SnMoO4 in I41md
functional: r²SCAN
average DOS within approximately ±0.4 eV of the Fermi level: 0.157 states/eV per atom
spin polarisation in the vicinity of the Fermi level: 99.40 %
maximum local spin moment: 1.774 μ_B

AgCuIn2 in P-6m2
functional: MACE-MPA-0 (machine-learned potential)
ΔH_f: 0.1 eV/atom

rock-salt MnO in Fm-3m
functional: r²SCAN
remark: not the ground state
net magnetic moment μ: 2.5 μB per atom

Ta3Ti3Ge2 in R-3, 2:2 superlattice
functional: PET-MAD-S 1.6 (machine-learned potential)
shear modulus (VRH average): 54.54 GPa
polycrystalline Young's modulus (Hill): 144.1 GPa
ν_H: 0.321
polycrystalline P-wave velocity: 4.435 km/s
v_t (polycrystal): 2.277 km/s
elastic Debye temperature θ_D: 298.8 K

ordered In0.5Ga0.5As in P3m1, 1:1 superlattice
functional: r2SCAN0
volume: 25 A^3/atom

ScCu2Ag2Sn in Imm2, 1:1 superlattice
functional: rMS-RPBEl
remark: doubtful: it includes the strain energy of another functional's geometry
ΔH_f: -0.2 eV/atom

B1 InAs
functional: MACE-MPA-0 (machine-learned potential)
volume: 23 A^3/atom
experimental value: InAs (F-43m): volume 27.79 Å³/atom (diffraction)

ZrNbMo2SiGe in P2_1, 2:2 superlattice
functional: HSE
calculated E_g: 0.0 eV

CsAg2IBrCl in Amm2, 1:1 superlattice
functional: SevenNet-l3i5 (machine-learned potential)
volume: 39 A^3/atom

TiPd2Al in P63/mmc
functional: MS-PBEl
remark: doubtful: it includes the strain energy of another functional's geometry
ΔH_f: -0.8 eV/atom

HfNiAuSi2 in I-4m2
functional: PBEsol+DMFT
largest lasting magnetic moment of any d shell in the paramagnetic regime: 0.031 μ_B
largest instantaneous d-electron local moment: 0.936 μ_B
quasiparticle mass enhancement: 1.076

Sc4Ag2MgCu in Amm2, 1 + 1 superlattice
functional: rMS-RPBEl
remark: doubtful: it includes the strain energy of another functional's geometry
ΔH_f: -0.2 eV/atom

NbWC2 in Pmm2, 1 + 1 superlattice
functional: PBEsol+DMFT
largest lasting magnetic moment of any d shell in the paramagnetic regime: 0.057 μ_B
largest instantaneous d-electron local moment: 1.655 μ_B
quasiparticle mass enhancement: 1.034

ZrTiMn2Co2 in P-4m2, 2:2 superlattice
functional: PET-OMat-S (machine-learned potential)
volume: 13 A^3/atom

Cr4CoRh in F-43m, 1:1 superlattice
functional: PET-OMat-S (machine-learned potential)
elastic Debye temperature θ_D: 490.0 K

Nb2CoIrNi8 in P-4m2, 1 + 1 superlattice
functional: r²SCAN
ΔH_f: -0.2 eV/atom